DFT results

MACE-MPA-0 (machine-learned potential) predicts that Co₃Ni₂Si₁₀ (C2/m) (uniaxial [010] strain of -1%) has a strain energy of 0.790 meV per atom and a tension-positive uniaxial stress of -1.905 GPa. SCAN gives KLaZr2O6 (Pmm2) a mean atomic volume of 14.2 A^3/atom. PBEsol predicts that CdSnO₃ (cadmium metastannate) (R32) (external pressure of 5 GPa) has a lattice parameter a of 5.524 angstrom, a unit-cell parameter c of 14.17 angstrom, a ρ of 7.426 g/cm³, an avg. NN distance r_NN of 2.092 angstrom and an average nearest-neighbor distance at the 6-coordinate Cd site of 2.296 angstrom. When CdSnO3 (perovskite type, Pnma) at ambient pressure is measured, the density is 7.615 g/cm³ (X-ray cell volume). SCAN gives HfTa₃N₄ (R3̄m) (external pressure of 2 GPa) a density of states N(E) averaged over approximately E_F ± 0.2 eV of 0.383 states/eV per atom. PBE predicts that WC-type niobium mononitride has an electronic DOS g(E_F) of 0.112 states/eV per atom. MACE-MPA-0 (machine-learned potential) predicts that ordered Ba₀.₅Ca₀.₅Hf₀.₅Ti₀.₅O₃ (I4̄) has a formation enthalpy of -3.35 eV per atom. PBE+D3(BJ) gives Cu₂GaBS₄ (I4̄) a calculated VBM–CBM gap of 1.84 eV. LDA predicts that InVSe₄ (Cmmm) (external pressure of 5 GPa) has a net magnetization of 0.08 μB/atom. PBEsol gives ordered Ga₀.₈₇₅Al₀.₁₂₅N (P3m1) (ε_biax = +1% in the (0001) plane) a lattice parameter a of 3.204 angstrom, a unit-cell parameter c of 20.55 angstrom, a ρ of 5.699 g/cm³, an avg. NN distance r_NN of 1.945 angstrom, a shortest center-to-vertex distance in the Al coordination polyhedron of 1.897 angstrom and a longest Al bond length in the first coordination shell of 1.933 angstrom. GW (G₀W₀@PBE) predicts that ordered Cd₀.₅Zn₀.₅S₀.₅Se₀.₅ (P3m1) (external pressure of 6 GPa) has a calculated direct band gap of 1.728 eV. Measurements on Cd0.5Zn0.5S0.5Se0.5 (wurtzite, P63mc) find a band gap of 2.45 eV (film, 300 K, optical transmission). Stillinger-Weber (force field) predicts that HgZnS2 (Cm) (+3% uniaxial strain along [010], other dimensions held) has a strain energy of 7.670 meV per atom and a tension-positive uniaxial stress of 3.588 GPa. WC gives Pb₂ZrRuO₆ (I4mm) a net magnetization of 0.19 μB/atom. PET-OMat-S (machine-learned potential) gives rock-salt silicon carbide a bulk modulus B of 265 GPa. Measurements on SiC (3C, F-43m) find a bulk modulus of 227 GPa (Raman). PBEsol gives Zr2GeSiO8 (I-4) (-1% biaxial strain in the (001) plane) a lattice parameter a of 4.750 angstrom, a unit-cell parameter c of 10.59 angstrom, a ρ of 5.713 g/cm³, an avg. NN distance r_NN of 1.778 angstrom, a shortest center-to-vertex distance in the O coordination polyhedron of 1.657 angstrom and a longest O bond length in the first coordination shell of 1.763 angstrom. PBEsol gives NaBiZr2O6 (Pmm2) a calculated direct band gap of 3.371 eV. MACE-MPA-0+D3(BJ) (machine-learned potential) gives ordered Mg₀.₂Cd₀.₂Zn₀.₆Se (R3m) a C44 of 14.70 GPa, a Poisson's ratio (Voigt–Reuss–Hill average) of 0.347, a longitudinal acoustic velocity (polycrystalline average) of 4.068 km s⁻¹, an aggregate shear-wave velocity V_S of 1.967 km s⁻¹ and an elastic-constant Debye temperature T_D of 226.3 K. r2SCAN gives Al3InO6 (Pc) a calculated VBM–CBM gap of 4.28 eV. PBEsol gives SrCaRu2O6 (I-42m) a formation enthalpy of -1.90 eV per atom. PBE predicts that Pb₂TiSnO₆ (I4mm) (ε_biax = +1.5% in the (001) plane) has an electron effective mass of 0.71 m₀. r2SCAN gives Ge2GaSbTe5 (Cm) a formation enthalpy of -0.07 eV per atom. r2SCAN predicts that Li₂Ta₂O₃Te₃ (R3) (remark: doubtful: it includes the strain energy of another functional's geometry) has a formation enthalpy of -1.34 eV per atom. PBEsol predicts that BeZn₃Te₄ (P3m1) has a lattice parameter a of 4.199 angstrom, a unit-cell parameter c of 13.87 angstrom, a ρ of 5.608 g/cm³, an avg. NN distance r_NN of 2.554 angstrom, a shortest center-to-vertex distance in the Be coordination polyhedron of 2.444 angstrom and a longest Be bond length in the first coordination shell of 2.531 angstrom. r2SCAN predicts that Si₄C₃Ge (Amm2) (uniaxial [010] strain of +1.6%) has a longest Ge bond length in the first coordination shell of 2.229 angstrom and a mean ε_trans of -0.374 %. r2SCAN predicts that Si₂CGe (Pm) (-2.25% equibiaxial strain in (001), other strain components zero) has a density of states N(E) averaged over approximately E_F ± 0.4 eV of 0.118 states/eV per atom. r2SCAN predicts that ordered Sn₀.₂₅Si₀.₂₅Ge₀.₅ (Pm) (ε_biax = -1.5% in the (100) plane) has a mean atomic volume of 24.3 A^3/atom. PBE+D3(BJ) predicts that TlSbO₂ (P4mm) (ε_biax = -2.25% in the (001) plane) has a lattice parameter a of 3.715 angstrom, a unit-cell parameter c of 5.306 angstrom, a ρ of 8.120 g/cm³, an avg. NN distance r_NN of 2.194 angstrom, a shortest center-to-vertex distance in the Tl coordination polyhedron of 2.522 angstrom and a longest Tl bond length in the first coordination shell of 2.522 angstrom. r2SCAN predicts that HfWO₅ (C2) (ε_biax = +3.6% in the (100) plane) has a mean atomic volume of 12.9 A^3/atom. PBEsol predicts that ZrNbN2 (I41/amd) (remark: doubtful: it includes the strain energy of another functional's geometry) has an energy difference ΔE with respect to the P3m1 phase of -467.3 meV per atom. AM05 gives L12 Ni₃Ge (Pm3̄m) (external pressure of 8 GPa) a lowest optical phonon frequency at Γ (imaginary shown as negative) of 211.1 cm-1. PBE gives Li₃Ag₃Sn₂ (Pmm2) (ε_biax = -4.5% in the (001) plane) a density of states N(E) averaged over approximately E_F ± 0.2 eV of 0.300 states/eV per atom, a strain energy of 22.46 meV per atom and a mean in-plane stress σ_∥ (positive = tensile) of -4.316 GPa. PBEsol gives Tl2As2SnS6 (P-3) a calculated direct band gap of 1.015 eV. In experiments on Tl2As2SnS6 (P-3), the optical gap is 1.68 eV (at an unstated temperature, by diffuse reflectance). PBEsol gives Lu4Ti3O12 (R-3) (-3% biaxial strain in the (0001) plane, other dimensions held) an electron effective mass of 1.53 m₀.